Simulation summary

When wurtzite BP (+0.8% [0001] uniaxial strain) is calculated with PBEsol, the volume is 11.6 Å³ per atom. Experiment gives unstrained BP (F-43m) a volume of 11.77 Å³/atom (diffraction).

When ScInCu$_2$O$_4$ (space group P$\bar{3}$m1, no. 164) (1:1 superlattice) is calculated with PET-MAD-S 1.6 (machine-learned potential), the volume is 13.2 Å³ per atom.